zinc-blende CuCl in F-43m | PBEsol | volume 19 Å^3/atom [experiment: volume 19.90 Å³/atom (diffraction)]
WZ AlAs(10-10) surface, 7.0 Å thick | r2SCAN | mean distance to the closest neighbouring atom 2.396 angstrom | separation of the film's two opposite outermost atomic planes 5.096 angstrom | minimum distance between any two atoms 2.355 angstrom
trigonal ordered Hf0.75Zr0.25Se2 in P-3m1, nanosheet, N = 2 layers | PBE+D3(BJ) | harmonic mean of the directional hole effective masses 0.177 m₀
tetragonal In6AlGaSe8 in P-42m | r2SCAN | calculated electronic band gap 0.0 eV
NbMoTe4 in P-6m2 | LDA | calculated electronic band gap 0.0 eV
tetragonal BaPbNb2O6 in P4/mmm, neutral O vacancy (2-fold site), relative to the pure elements, supercell of 40 atoms | PBEsol (remark: doubtful) | formation energy E_f 4.4 eV
monoclinic ordered SnS0.5Se1.5 in Pm, nanosheet, N = 2 layers | HSE06@PBE | calculated electronic band gap 1.3 eV
MgZnO2, (110) film, about 8 Å thick ({100} on the underlying cubic axes) | HSE06@PBE | calculated minimum direct band gap 4.274 eV
rhombohedral RbCl in R-3m, Ba dopant on a Rb site, 12.5% Ba doping, +1% biaxial strain in the (111) plane | PBE | lattice parameter a 5.713 angstrom
monoclinic LaYCo4Au4As4 in Pm | PET-OMat-S (machine-learned potential) | ΔE_f -0.3 eV per atom
tetragonal Ga4AlP2As3(100) surface in I-4m2, 5.9 Å thick | r2SCAN | calculated electronic band gap 0.6 eV
ZrMo2 in I41/amd, under -0.8% of biaxial strain in the (001) plane | PBEsol | lattice parameter a 5.282 angstrom | lattice parameter c 7.604 angstrom